Calculated properties

DFT-PBE gives SnSi2Ge3 (P3m1) (remark: without LO-TO splitting) a highest zone-center phonon of 381 cm⁻¹.
SCAN gives a 2D sheet of copper indium diselenide (fixed CuInTe2 cell) an ionization energy of 5.47 eV.
LAK gives YB4 (P4/mbm) (remark: doubtful: it includes the strain energy of another functional's geometry) a formation energy of -0.62 eV per atom. Experimentally, it has a formation enthalpy of -261.7 kJ/mol (UB4 type, 298 K, reaction calorimetry with Pt).
PET-OMat-S (machine-learned potential) gives AuBiS2 (Amm2) a lowest optical phonon at the zone centre (negative if imaginary) of -38.64 cm⁻¹.
DFT (LDA) predicts that rutile GeO2 (P42/mnm) (remark: doubtful) has a calculated smallest direct gap of 1.970 eV. Experiment gives it a band gap of 4.6 eV (rutile, single crystal, spectroscopic ellipsometry).
DFT-PBE predicts that 4H-silicon carbide ((0001) in-plane biaxial strain of +2%, no out-of-plane cell relaxation) has a calculated band gap of 2.15 eV. As measured, unstrained SiC (4H, P63mc) has a band gap of 3.23 eV (indirect).
DFT-PBEsol predicts that RbH8InN4 (P4/n, no. 85) has an electron effective mass of 0.41 electron masses.
PET-OMat-S+D3(BJ) (machine-learned potential) gives YAlGa2N4 (I-4, no. 82) a lowest optical phonon at the zone centre (negative if imaginary) of 177.5 cm⁻¹.
WC gives Tl2InBr3 (Cmmm, no. 65) a volume of 29.9 Å³ per atom.
DFT (LDA) gives Sb4P3As (Amm2, no. 38) (fixed In4P3As cell) a density of states within about 0.2 eV of the Fermi level of 0.440 states/eV per atom.
r2SCAN+rVV10 predicts that PtNiGeSi (Pm) (remark: doubtful: it includes the strain energy of another functional's geometry) has a formation energy of -0.46 eV per atom.
SevenNet-0 (machine-learned potential) predicts that BaSrZr2O6 (Amm2, no. 38) has a volume of 15.1 Å³ per atom.